Task: estimate the HSE06@PBE result for a neutral O vacancy (site 2 of 4) in HfZrO4 (space group Pc) (24-atom cell).
Answer: theoretical largest energy gap near the Fermi level 3.069 eV and theoretical energy of the lowest unoccupied state relative to the highest occupied state 2.150 eV

Q: What does PBEsol give for Mg3S2Se (space group #119)?
A: The theoretical largest energy gap near the Fermi level is 2.859 eV and the theoretical energy of the lowest unoccupied state relative to the highest occupied state is 2.859 eV.

Task: estimate the HSE06@PBE result for the Pb_Sn defect in α-SnS (1 out of 16).
Answer: theoretical largest energy gap near the Fermi level 1.346 eV and theoretical energy of the lowest unoccupied state relative to the highest occupied state 1.346 eV
Experimentally, undoped SnS (orthorhombic, Pnma) has a band gap of 1.08 eV (single crystal, 300 K, indirect, optical absorption).

Q: What does HSE06@PBE give for the Sn_Hf defect in 1T-HfS2 (space group #164) (1 out of 9)?
A: The theoretical largest energy gap near the Fermi level is 1.102 eV and the theoretical energy of the lowest unoccupied state relative to the highest occupied state is 1.102 eV.
In experiments on undoped HfS2 (P-3m1), the band gap is 1.7 eV.

Task: estimate the HSE06+D3(BJ) result for the V_Se (q = 0) defect (site 1 of 3) in Hf3ZrS5Se3 (space group #8) (24-atom simulation cell) (remark: doubtful: the moment doesn't fit the electron count, so bands are partly filled on this k-mesh).
Answer: theoretical largest energy gap near the Fermi level 0.222 eV, theoretical energy of the lowest unoccupied state relative to the highest occupied state 0.000 eV, net spin magnetisation per cell 1 Bohr magnetons and maximum local spin moment 0.098 Bohr magnetons

Task: estimate the rSCAN result for the Na_i (q = 0) defect in orthorhombic NaH2N (32-atom simulation cell).
Answer: theoretical largest energy gap near the Fermi level 2.174 eV and theoretical energy of the lowest unoccupied state relative to the highest occupied state 0.000 eV

Task: estimate the HSE06@PBE result for the Sn_i (q = 0) defect in Ba2ZrSnO6 (space group #123) (30-atom simulation cell).
Answer: theoretical largest energy gap near the Fermi level 2.586 eV and theoretical energy of the lowest unoccupied state relative to the highest occupied state 1.004 eV
As measured, undoped BaZr0.5Sn0.5O3 (alloy, Pm-3m) has a band gap of 4.2 eV (UV-vis diffuse reflectance at room temperature).

Task: estimate the PBE result for In3P2As (space group #156).
Answer: theoretical largest energy gap near the Fermi level 0.356 eV and theoretical energy of the lowest unoccupied state relative to the highest occupied state 0.356 eV

Q: What does HSE06@PBE give for Al substituting for Se in K2CdSe2O6 (space group R-3m) (1 in 8)?
A: The theoretical largest energy gap near the Fermi level is 4.181 eV, the theoretical energy of the lowest unoccupied state relative to the highest occupied state is 0.821 eV, the net spin magnetisation per cell is 1 Bohr magnetons and the maximum local spin moment is 0.171 Bohr magnetons.
As measured, undoped K2CdSe2O6 (R-3m) has a band gap of 4.77 eV (powder, UV-vis diffuse reflectance).

Task: estimate the PBE result for the V_F (q = 0) defect (next to 1 Mg and 2 Zn) in ordered Mg0.5Zn0.5F2 (space group #65) (biaxially strained by -2% in the (001) plane (tetragonal {001}), cell of 24 atoms) (remark: doubtful: a missing or small moment may come from starting with too little spin, or none).
Answer: theoretical largest energy gap near the Fermi level 3.404 eV and theoretical energy of the lowest unoccupied state relative to the highest occupied state 0.000 eV

Task: estimate the PBEsol result for In5Al2N7 (space group C2).
Answer: theoretical largest energy gap near the Fermi level 0.543 eV and theoretical energy of the lowest unoccupied state relative to the highest occupied state 0.543 eV

Task: estimate the revPBE+D3(BJ) result for the Bi_Sn defect in SnC (space group #119) (-1.5% biaxial strain in the (001) plane, 1/16 doping) (remark: doubtful: the moment doesn't fit the electron count, so bands are partly filled on this k-mesh).
Answer: theoretical largest energy gap near the Fermi level 1.098 eV and theoretical energy of the lowest unoccupied state relative to the highest occupied state 0.000 eV

Task: estimate the PBEsol result for the Sb_Se defect (site 2 of 4) in RbKSe3 (space group #1) (1 out of 18).
Answer: theoretical largest energy gap near the Fermi level 0.772 eV and theoretical energy of the lowest unoccupied state relative to the highest occupied state 0.000 eV

Q: What does HSE06@PBE give for cinnabar (HgS)?
A: The theoretical largest energy gap near the Fermi level is 1.949 eV and the theoretical energy of the lowest unoccupied state relative to the highest occupied state is 1.949 eV.
Experiment gives HgS (P3221) a band gap of 2.0 eV (hexagonal, 300 K).

Q: What does PBE give for the Ga_Si defect in ordered Ge0.5Si0.5C (space group #160) (1 out of 7)?
A: The theoretical largest energy gap near the Fermi level is 0.271 eV and the theoretical energy of the lowest unoccupied state relative to the highest occupied state is 0.000 eV.

Q: What does PBEsol+U give for ZnSiN2 (space group #160)?
A: The theoretical largest energy gap near the Fermi level is 0.851 eV and the theoretical energy of the lowest unoccupied state relative to the highest occupied state is 0.851 eV.

Q: What does LDA give for the Ag_i (q = 0) defect in AgCl (space group #71) (+3% biaxial strain in the (110) plane, 32-atom supercell)?
A: The theoretical largest energy gap near the Fermi level is 0.420 eV and the theoretical energy of the lowest unoccupied state relative to the highest occupied state is 0.000 eV.
Measurements on undoped AgCl (Fm-3m) find a band gap of 3.33 eV.

Q: What does WC give for the V_Al (q = 0) defect in chalcopyrite CuAlSe2 (32-atom simulation cell)?
A: The theoretical largest energy gap near the Fermi level is 1.309 eV and the theoretical energy of the lowest unoccupied state relative to the highest occupied state is 0.000 eV.
Measurements on undoped CuAlSe2 (I-42d) find a band gap of 2.7 eV.

Task: estimate the PBE+D3(BJ) result for ordered Ge0.5Si2.5N4 (space group #82).
Answer: theoretical largest energy gap near the Fermi level 3.666 eV and theoretical energy of the lowest unoccupied state relative to the highest occupied state 3.666 eV

Q: What does HSE06@PBE give for the Al_In (q = 0) defect (site 1 of 2) in In2Ga3AlN6 (space group #156) (36-atom simulation cell)?
A: The theoretical largest energy gap near the Fermi level is 1.731 eV and the theoretical energy of the lowest unoccupied state relative to the highest occupied state is 1.731 eV.

Task: estimate the r2SCAN0 result for a neutral Al-on-Ga antisite (site 2 of 6) in Ga3AlSb4 (space group Pm) (32-atom cell).
Answer: theoretical largest energy gap near the Fermi level 1.444 eV and theoretical energy of the lowest unoccupied state relative to the highest occupied state 1.444 eV

Q: What does PBE+D3(BJ) give for the Cl_Te defect in Sb2Se2Te (space group #160) (+2% biaxial strain in the (0001) plane, 1/7 doping) (remark: doubtful)?
A: The theoretical largest energy gap near the Fermi level is 0.242 eV and the theoretical energy of the lowest unoccupied state relative to the highest occupied state is 0.000 eV.

Task: estimate the RPBE result for the Si_Bi defect in a sheet of BiTeI (+0.75% in-plane biaxial strain, 25% Si doping).
Answer: theoretical largest energy gap near the Fermi level 0.416 eV and theoretical energy of the lowest unoccupied state relative to the highest occupied state 0.373 eV

Q: What does HSE06@PBE give for ordered Hf0.5Zr0.5Br4 (space group #3)?
A: The theoretical largest energy gap near the Fermi level is 4.237 eV and the theoretical energy of the lowest unoccupied state relative to the highest occupied state is 4.237 eV.